First-principles data

| Crystal | Symmetry | Case | Method | Remark | Result | measured |
|---|---|---|---|---|---|---|
| Sn3SiSe6O2 | C222 | - | DFT-PBEsol | - | formation energy -0.47 eV per atom | - |
| Mo-Ru-Al compound MoRu6Al5 | Immm, orthorhombic | - | DFT-PBEsol | - | bulk modulus 236 GPa | - |
| beta-tellurium trioxide | - | manganese-for-tellurium substitution, 25% Mn | DFT-HSE06 | - | theoretical widest gap near the Fermi level 2.023 eV; theoretical gap between filled and empty levels 0.000 eV; net spin moment of the cell 1 μB; largest spin moment on one atom 2.515 μB | undoped TeO3 (VF3-type rhombohedral (phase I, beta-TeO3), R-3c): band gap = 3.25 eV (powder) |
| Ca-Mg-Au-In compound CaMgAuIn | C2/m, monoclinic | (1 1 0) surface, 8.2 Å film | DFT-PBEsol | - | surface energy 1.01 J/m² | - |
| Fe-Rh-Cu compound FeRhCu2 | I-4m2, tetragonal | (1 0 0) surface, 7.3 Å film | HSEsol | - | work function 4.45 eV | - |
| delafossite PdCoO2 | R-3m | Pt substituting for Pd, 25% Pt | DFT-r2SCAN | - | density of states within about 0.4 eV of the Fermi level 0.176 states/eV per atom | - |
| 1T-titanium diselenide | - | - | HSE06+D3(BJ) | doubtful: the average over energy may be far from the value at the Fermi level itself, and can even change the other way | density of states within about 0.4 eV of the Fermi level 0.167 states/eV per atom | - |
| magnesium rhodium nickel nitride MgRh2NiN | P4/mmm, tetragonal | manganese-for-nickel substitution, 1 in 6 | MACE-MPA-0 (machine-learned potential) | - | substitution energy -0.49 eV | - |
| BaN3Cl | P21/m, monoclinic | - | RS-DDH | - | onset of strong absorption (10 per μm) 6.888 eV; reflectance at 589 nm 8.157 %; refractive index at 589 nm 1.800; extinction coefficient at 589 nm 0.000; refractive index at 193 nm 2.325; extinction coefficient at 193 nm 0.000 | - |
| Sr2MnGaO5 | Ima2 | neutral Cu interstitial, 36-atom cell | PBEsol+DMFT | - | largest lasting moment of a d shell in the paramagnet 4.628 μB; largest instantaneous moment of a d shell 4.668 μB | - |
| AcCN2F | P21/m, monoclinic | (0 1 0) surface, 8.2 Å film | HISS | doubtful: it includes the strain energy of another functional's geometry | surface energy 0.69 J/m² | - |
| Y-Ni-Cu compound YNi2Cu | R-3m, rhombohedral | - | DFT-r2SCAN | - | volume 15.9 Å³ per atom | - |